{"compound": "K2PtS2", "space_group": "Immm", "method": "HSE06", "calculated minimum direct band gap [eV]": 3.05, "calculated band gap in the presence of spin-orbit coupling [eV]": 2.39}
{"compound": "LiAs3O4Cl2", "space_group": "P1", "method": "r2SCAN+rVV10", "calculated minimum direct band gap [eV]": 3.08}
{"compound": "Ba4Sb2ICl", "space_group": "R-3m", "method": "HSE06", "calculated minimum direct band gap [eV]": 1.58}
{"compound": "K4LiNb3O10", "space_group": "Cm", "method": "HSE06", "calculated minimum direct band gap [eV]": 4.42}
{"compound": "Zn2AlSbN4", "space_group": "Pmn21", "method": "HSE06", "calculated minimum direct band gap [eV]": 2.26}
{"compound": "α-sodium aluminum dioxide", "method": "HSE06", "calculated minimum direct band gap [eV]": 6.95}
{"compound": "LuCuCd2Se4", "space_group": "R3m", "method": "HSE06", "calculated minimum direct band gap [eV]": 1.62}
{"compound": "Zn3WO6", "space_group": "R-3", "method": "HSE06", "calculated minimum direct band gap [eV]": 4.10, "calculated band gap in the presence of spin-orbit coupling [eV]": 3.92, "mass density [g/cm³]": 7.10, "E_hull (compound itself excluded from the hull) [meV per atom]": 99}
{"compound": "cotunnite-type calcium dihydride", "space_group": "Pnma", "method": "HSE06", "calculated minimum direct band gap [eV]": 4.87}
{"compound": "KBe2H2F3", "space_group": "P31m", "method": "r2SCAN+rVV10", "calculated minimum direct band gap [eV]": 5.72}
{"compound": "LGS (La3Ga5SiO14)", "space_group": "P3", "method": "HSE06", "calculated minimum direct band gap [eV]": 5.54}
{"compound": "lithium metahafnate (Li2HfO3)", "space_group": "C2/c", "method": "HSE06", "calculated minimum direct band gap [eV]": 6.10}
{"compound": "CsAlP2O7", "space_group": "P21/c", "method": "HSE06", "calculated minimum direct band gap [eV]": 7.55}
{"compound": "Sr2MgWO6", "space_group": "Fm-3m", "method": "HSE06", "calculated minimum direct band gap [eV]": 4.42, "experiment": "Sr2MgWO6 (I4/m): optical gap 3.6 eV (at room temperature, from the onset of optical absorption)"}
{"compound": "Cs2InF5", "space_group": "Cmmm", "method": "r2SCAN", "calculated minimum direct band gap [eV]": 6.03}
{"compound": "ZnAl2As4", "space_group": "P2_1", "method": "r2SCAN", "calculated minimum direct band gap [eV]": 1.56}